First-principles data

Task: estimate the DFT-PBE result for CeLaAl2Si2 in Imm2.
Answer: lattice constant a 4.272 Å, lattice constant b 4.274 Å, lattice constant c 14.65 Å, density 4.831 g/cm³, mean distance to the nearest neighbour 2.705 Å and shortest distance between two atoms 2.412 Å

Q: What does DFT-PBE give for trigonal Si2CGe in P3m1, No. 156?
A: The lattice constant a is 3.461 Å, the lattice constant c is 5.955 Å, the density is 3.784 g/cm³, the mean distance to the nearest neighbour is 2.048 Å and the shortest distance between two atoms is 1.920 Å.

Task: estimate the DFT-PBEsol result for In2AlGaAs3Sb in Pm.
Answer: lattice constant a 6.913 Å, lattice constant b 4.204 Å and lattice constant c 7.361 Å

Task: estimate the DFT-PBEsol result for the Al(Si) defect (next to 5 Co, 3 Ni, 2 Si and 2 Ti) in orthorhombic TiCo2NiSi2 in Pmc2_1, No. 26 (doped with 12.5% aluminum).
Answer: lattice constant a 3.516 Å, lattice constant b 7.579 Å, lattice constant c 5.179 Å, mean distance from the doped site to its 12 nearest neighbours 2.567 Å and change in volume per atom 0.621 %

Q: What does DFT-PBEsol give for tetragonal HfTa2C3 in I4/mmm, No. 139?
A: The lattice constant a is 3.176 Å, the lattice constant c is 13.46 Å, the density is 14.11 g/cm³, the mean distance to the nearest neighbour is 2.226 Å and the shortest distance between two atoms is 2.217 Å.

Task: estimate the DFT-PBEsol result for PdNi3Si4 in Pm.
Answer: lattice constant a 5.246 Å, lattice constant b 3.353 Å and lattice constant c 5.693 Å

Task: estimate the DFT-PBE result for trigonal Ag3IBr2 in P-3m1, No. 164.
Answer: lattice constant a 4.225 Å and lattice constant c 10.22 Å

Task: estimate the DFT-r2SCAN result for Ta3NbN4O4 in Cm.
Answer: lattice constant a 13.05 Å, lattice constant b 3.858 Å, lattice constant c 6.733 Å and β of the conventional cell 107.7 °

Q: What does DFT (LDA) give for the Zr(Nb) defect in rhombohedral Nb2CN in R-3m, No. 166 (site fraction 1/14)?
A: The lattice constant a is 3.120 Å, the lattice constant c is 15.29 Å, the mean distance from the doped site to its 6 nearest neighbours is 2.234 Å and the change in volume per atom is 0.792 %.

When CaSi2 (R-3m) is measured, a = 3.825, c = 15.882 Å (3-layer polytype, powder X-ray diffraction).
Task: estimate the DFT-r2SCAN result for 3R-calcium disilicide in R-3m, No. 166.
Answer: lattice constant a 3.837 Å and lattice constant c 15.84 Å

Task: estimate the DFT-r2SCAN result for orthorhombic VW2N3 in Amm2, No. 38.
Answer: lattice constant a 2.797 Å, lattice constant b 2.833 Å and lattice constant c 14.63 Å

Q: What does DFT-r2SCAN give for a free-standing 2D crystal of ordered Hf0.75Ti0.25S2?
A: The lattice constant a is 6.214 Å, the lattice constant b is 7.182 Å, the mean distance to the nearest neighbour is 2.487 Å, the height between the outermost atoms is 2.893 Å and the mean distance from Hf to its 6 nearest neighbours is 2.533 Å.

Q: What does DFT-PBE give for NbMoN2 in P63/mmc?
A: The lattice constant a is 2.909 Å, the lattice constant c is 11.47 Å, the density is 8.567 g/cm³, the mean distance to the nearest neighbour is 2.206 Å and the shortest distance between two atoms is 2.203 Å.

Q: What does DFT-PBEsol give for the P(O) defect in stishovite (silicon(IV) oxide) (site fraction 1/16)?
A: The lattice constant a is 4.337 Å, the lattice constant c is 2.735 Å, the mean distance from the doped site to its 3 nearest neighbours is 2.079 Å and the change in volume per atom is 8.888 %.

Q: What does rev-vdW-DF2 give for trigonal WMoSe2Te2 in P3m1, No. 156?
A: The lattice constant a is 3.418 Å and the lattice constant c is 27.17 Å.

Task: estimate the DFT-PBEsol result for orthorhombic InGa2PAs2 in Imm2, No. 44.
Answer: lattice constant a 4.037 Å, lattice constant b 4.053 Å, lattice constant c 17.26 Å, density 5.117 g/cm³, mean distance to the nearest neighbour 2.448 Å and shortest distance between two atoms 2.395 Å